Simulation summary

- AgO4I in I-42m, #121, under biaxial strain of +1.6% in the (001) plane: HSE06@PBE calculated band gap 1.80 eV [expt.: unstrained AgO4I (I41/a): band gap 1.69 eV (direct)]
- Ag3Sb in P-6m2, -1% biaxial strain in the (0001) plane: DFT (PBEsol) calculated band gap 0.00 eV [expt.: unstrained Ag3Sb (phase not stated): band gap 0 eV (metallic, no gap)]
- FeZnTe2 in R3m, #160: DFT (LDA) (remark: not the ground state) calculated band gap 0.00 eV
- Cd3SSeTe in Cm, #8, Cm configuration, 57% heteroatomic pairs: DFT (PBE) calculated band gap 0.54 eV
- BN in P63/mmc, #194: optB88-vdW calculated band gap 3.37 eV [expt.: band gap 6.4 eV (hexagonal, approximate)]
- CoPd in R-3m, #166: optB88-vdW calculated band gap 0.00 eV [expt.: Pd0.5Co0.5 (alloy): band gap 0 eV (metallic, no gap)]
- CaCo2Ge2 in I4/mmm: DFT (PBEsol) calculated band gap 0.00 eV
- AlInN2 in P4/nmm, #129: DFT (PBEsol) calculated band gap 1.40 eV [expt.: Al0.5In0.5N (alloy, wurtzite, P63mc): optical gap 2.56 eV (film, sputtered on sapphire, degenerate n-type 10^20-10^21 cm-3, Burstein-Moss shifted)]
- Zn2P2O7 in C2/m, #12, lattice parameters set to Zn2As2O7 values: vdW-DF2 calculated band gap 2.46 eV
- SnZrSe4 in I-4, #82, lattice parameters set to SnGeSe4 values: DFT (r2SCAN) calculated band gap 1.31 eV
- wurtzite MgS in P63mc, -1.6% biaxial strain in the (0001) plane: DFT (LDA) calculated band gap 3.33 eV
- 1T-SnS2: vdW-DF-C09 calculated band gap 0.90 eV [expt.: band gap 2.28 eV (single crystal, 300 K, indirect, XPS and IPES)]
- Au2CuSn3 in C2/m, #12: DFT (LDA) calculated band gap 0.00 eV
- Ca2CdNiO6 in P4/mmm, #123, lattice parameters set to Ca2CuNiO6 values: BLYP calculated band gap 0.00 eV
- ScInGa2O6 in R3, #146, under biaxial strain of -1.5% in the (0001) plane: PBE0 calculated band gap 5.36 eV
- In3GaP4 in Cm, +0.5% uniaxial strain along [001]: HSE06@PBE calculated band gap 1.28 eV [expt.: In0.75Ga0.25P (P63mc): band gap 1.6 eV (nanostructure, 10 K, photoluminescence assigned to band-to-band emission)]
- Ga3AlP4 in P3m1, #156: GLLB-SC calculated band gap 2.35 eV
- In4TeSeS2, sheet, -2% uniaxial strain in its plane, at right angles to a shortest lattice vector: HSE06@PBE calculated band gap 2.21 eV
- LiNbO3 in C2/m, #12: AM05 calculated band gap 3.66 eV [expt.: LiNbO3 (ferroelectric, congruent, R3c): optical gap 3.94 eV (UV-VIS absorption)]
- TiSiC2 in P3m1, #156: PBE0 calculated band gap 2.34 eV
- Hf2ZrTiO8 in Pmm2, #25, at 1.5 gigapascals: SCAN calculated band gap 3.09 eV
- HfSiO4 in F-43m, #216: HSE06@PBE calculated band gap 6.36 eV [expt.: HfSiO4 (amorphous): band gap 6.0 eV]
- HAlO2 in Cmc21, +0.8% biaxial strain in the (010) plane: HSE06@PBE calculated band gap 7.18 eV
- Mg2CdZnTe4 in Cm: HSE06@PBE calculated band gap 2.08 eV
- InGa3Se4 in Cm, #8, under biaxial strain of -1.6% in the (100) plane: rev-vdW-DF2 calculated band gap 0.79 eV
- Li8GeO6 in R-3, #148, under biaxial strain of +0.8% in the (0001) plane: hybrid DFT (HSE06) calculated band gap 5.93 eV
- rock-salt CaTe in Fm-3m, #225: GW (G0W0 from PBE) calculated band gap 2.97 eV [expt.: optical gap 4.1 eV]
- SiH in P-3m1, #164, under biaxial strain of -1% in the (0001) plane: HSE06@PBE calculated band gap 2.69 eV
- Cs3TaO8 in I-42m, #121: HSE06@PBE calculated band gap 5.41 eV
- zinc-blende AlSb: PBE0@PBE calculated band gap 2.38 eV [expt.: band gap 1.58 eV (sphalerite, 300 K, indirect)]
- ZnTe in F-43m, #216: GW (G0W0 from PBE) calculated band gap 1.74 eV [expt.: band gap 2.26 eV (298 K)]
- SnBiSbTe4, isolated sheet, +1.5% equibiaxial in-plane strain: DFT (PBE) calculated band gap 0.58 eV